Computed values

When Al₂As₃Ga₂Sb [R3m] is calculated with DFT (PBEsol), the compression modulus is 64 GPa.

We ran DFT-LDA on ilmenite NiO₃Ti [R3̄] (at 12 GPa) and found that its largest atomic spin magnetic moment is 1.467 μ_B. When NiO3Ti (R-3) at ambient pressure is measured, the ordered moment is 2.3 μB (for Ni, neutron diffraction).

We ran r2SCAN meta-GGA on CoCuP₂Sr₂ [P6̄m2] and found that its compression modulus is 80 GPa.

We ran HSE06 hybrid DFT on O₃SZn₄ [I4̄2m] (+1.6% uniaxial strain along [110]) and found that its CBM effective mass is 0.21 m_0.

We ran PET-OMat-S+D3(BJ) (machine-learned potential) on GaIn₃Se₃Te [R3m] (remark: without LO-TO splitting) and found that its maximum zone-center phonon frequency (no LO-TO splitting) is 244 cm⁻¹.

We ran r2SCAN meta-GGA on FNa₃Te [Pm3̄m] (+1% biaxial strain in the (001) plane) and found that its cell volume per atom is 20.5 Å³/atom.

When BiOSe [I4/mmm] is calculated with DFT-LDA (remark: doubtful: the gap is so narrow that the bands may be crossed or inverted), the calculated energy gap is 0.14 eV.

We ran SCAN+rVV10 on F₈HfSn₂ [C2/m] (remark: doubtful: it relaxed to a cell whose proportions differ from the given one's by over 8%) and found that its cell volume per atom is 16.2 Å³/atom.

We ran DFT-LDA on Au₂Pd₃Ti [Cmmm] and found that its density of electronic states g(E) within roughly 0.2 eV on either side of the Fermi level is 0.488 states/eV per atom.

When CoNi₂PtSi₅ [Imm2] (+1.5% biaxial strain in the (001) plane) is calculated with r2SCAN meta-GGA, the density of electronic states g(E) within roughly 0.2 eV on either side of the Fermi level is 0.371 states/eV per atom, the E_strain is 3.114 meV atom⁻¹ and the mean in-plane stress σ_∥ (positive = tensile) is 2.559 GPa.

We ran PBEsol+DMFT on Br₄Mo [C2/m] (-0.8% uniaxial strain along [001]) and found that its calculated energy gap is 0.00 eV.

We ran DFT (PBEsol) on Si₂Sr₃Zn₄ [C2/m] and found that its cell volume per atom is 23.4 Å³/atom.

When CoMnNi4 [Pm] is calculated with PBEsol+DMFT, the largest long-lived d-shell local moment in the paramagnetic state is 3.095 μ_B and the largest instantaneous d-shell moment m_inst is 3.366 μ_B.

We ran PET-OMat-S (machine-learned potential) on HfCoNiSi3 [R3m] and found that its lowest q = 0 optical phonon frequency ν_opt (minus sign if imaginary) is 107.4 cm⁻¹.

When BSe [Fmm2] is calculated with DFT-LDA, the cell volume per atom is 15.8 Å³/atom.

We ran r²SCAN+D3(BJ) on C₈H₂₆Al₂N₄ [P1̄] and found that its calculated energy gap is 4.10 eV.

When Ag₄BiIn [F4̄3m] is calculated with r2SCAN meta-GGA, the calculated energy gap is 0.00 eV.

We ran r²SCANh on As₄Hf₄IrRh₃ [P4̄3m] and found that its calculated energy gap is 1.00 eV.

We ran SevenNet-0 (machine-learned potential) on Sr4PbO5 [I4] and found that its single-crystal elastic constant C44 is 39.92 GPa, its Poisson's ratio (Voigt–Reuss–Hill average) is 0.269, its longitudinal acoustic velocity (polycrystalline average) is 4.697 km s⁻¹, its transverse acoustic velocity v_T in polycrystalline form is 2.641 km s⁻¹ and its elastic-constant Debye temperature T_D is 334.5 K.

When Bi₂O₇Si₂ [C2/m] (-0.5% biaxial strain in the (001) plane) is calculated with mBJ, the CBM effective mass is 0.79 m_0.

When P₂RbTlZn₂ [P3̄m1] is calculated with PET-OMat-S (machine-learned potential), the lowest q = 0 optical phonon frequency ν_opt (minus sign if imaginary) is 29.85 cm⁻¹.

When C₂SiZr [Pmc2₁] is calculated with PET-MAD-S 1.6 (machine-learned potential), the compression modulus is 163 GPa.

We ran r2SCAN meta-GGA on La2CuAu3Sn4 [P-4m2] (+1.6% biaxial strain in the (110) plane, other dimensions held) and found that its density of electronic states g(E) within roughly 0.2 eV on either side of the Fermi level is 0.373 states/eV per atom, its E_strain is 6.782 meV atom⁻¹ and its mean in-plane stress σ_∥ (positive = tensile) is 2.866 GPa.

We ran LDA+SOC on rock-salt BiLu (-1.5% uniaxial strain along [001], other dimensions held) and found that its density of electronic states g(E) within roughly 0.2 eV on either side of the Fermi level is 0.189 states/eV per atom and its mean Fermi velocity ⟨v_F⟩ is 6.865 10⁵ m/s.

We ran rVV10 on As₂Br₂SeTe [P1] and found that its heat of formation is -0.31 eV per atom.

We ran HSE06 hybrid DFT on O₃VZn [C2/c] (spins alternating (001) planes) and found that its largest atomic spin magnetic moment is 0.979 μ_B.

We ran BEEF-vdW on Cs2UO2I4 [C2/m] and found that its elastic-constant Debye temperature T_D is 66.54 K.

When As₈Ga₃In₅ [Pm] is calculated with r2SCAN meta-GGA, the energy difference ΔE with respect to the Pmm2 arrangement having 38% dissimilar-atom pairs is 4.624 meV atom⁻¹.

We ran OFR2 on IrRuZnGa [F-43m] (+2% biaxial strain in the (110) plane, other dimensions held) and found that its density of electronic states g(E) within roughly 0.2 eV on either side of the Fermi level is 0.981 states/eV per atom and its mean Fermi velocity ⟨v_F⟩ is 4.173 10⁵ m/s.

When ZrV2S [Cmcm] is calculated with r2SCAN meta-GGA, the heat of formation is -0.82 eV per atom.

When Co₃Fe₃Ni₄ [P3m1] is calculated with r2SCAN meta-GGA, the net magnetization is 1.58 μ_B/atom. Experimentally, Co3Fe3Ni4 (alloy, Fm-3m) has a saturation moment per atom of 1.459 μB (saturation magnetisation from 60-300 K extrapolated to 0 K).

We ran r2SCAN meta-GGA on CdPb₂S₄Sn [P4mm] (+1.5% biaxial strain in the (001) plane) and found that its E_strain is 4.227 meV atom⁻¹ and its mean in-plane stress σ_∥ (positive = tensile) is 1.873 GPa.